Q: What does r²SCAN+rVV10 give for ScAsS (P4/nmm, #129)?
A: The formation enthalpy is -1.56 eV per atom.

Q: What does hybrid DFT (HSE06) give for ordered AlAs$_{0.875}$P$_{0.125}$ (F$\bar{4}$3m, #216)?
A: The formation enthalpy is -0.63 eV per atom.

Task: estimate the DFT (r2SCAN) result for Mg2FeH6 (Fm-3m).
Answer: formation enthalpy -0.32 eV per atom
Experimentally, Mg2FeH6 (Fm-3m) has a formation enthalpy of -232 kJ/mol (from the van 't Hoff equation).

Q: What does DFT (r2SCAN) give for barium copper sulfur fluoride (BaCuSF) (P4/nmm, #129)?
A: The formation enthalpy is -2.28 eV per atom.

Q: What does DFT (r2SCAN) give for OsTc$_3$ (P6$_3$/mmc, #194)?
A: The formation enthalpy is -0.07 eV per atom.

Q: What does DFT (r2SCAN) give for Cu$_2$CaP$_2$ (I4/mmm, #139)?
A: The formation enthalpy is -0.65 eV per atom.

Q: What does DFT (r2SCAN) give for SrMg2N2 (P-3m1)?
A: The formation enthalpy is -0.87 eV per atom.

Task: estimate the r²SCAN+U result for TaCuO$_3$ (R$\bar{3}$c, #167).
Answer: formation enthalpy -2.36 eV per atom

Q: What does DFT (r2SCAN) give for PdNiMn$_6$N$_2$ (P4/mmm, #123)?
A: The formation enthalpy is -0.45 eV per atom.

Task: estimate the r²SCAN+rVV10 result for Mn3Si2Se6 (P-31c).
Answer: formation enthalpy -0.71 eV per atom

Task: estimate the DFT (r2SCAN) result for BeHg$_2$Te$_3$ (Cmc2$_1$, #36).
Answer: formation enthalpy -0.27 eV per atom

Q: What does DFT (r2SCAN) give for Ta$_3$O$_7$F (Cmmm, #65)?
A: The formation enthalpy is -3.16 eV per atom.

Q: What does DFT (r2SCAN) give for gadolinium zirconate (Gd$_2$Zr$_2$O$_7$) (Fd$\bar{3}$m, #227)?
A: The formation enthalpy is -3.75 eV per atom.

Task: estimate the DFT (r2SCAN) result for ordered Hf$_{0.75}$Ti$_{0.25}$C (Pm$\bar{3}$m, #221).
Answer: formation enthalpy -1.01 eV per atom

Task: estimate the DFT (r2SCAN) result for lithium nickelate (LiNiO$_2$) (C2/m, #12).
Answer: formation enthalpy -1.55 eV per atom
Experiment gives LiNiO2 (R-3m) a formation enthalpy of -593.2 kJ/mol (powder, 298 K, high-temperature oxide melt drop solution calorimetry).

Q: What does DFT (r2SCAN) give for Os$_3$ReSc$_2$ (P6$_3$/mmc, #194)?
A: The formation enthalpy is -0.42 eV per atom.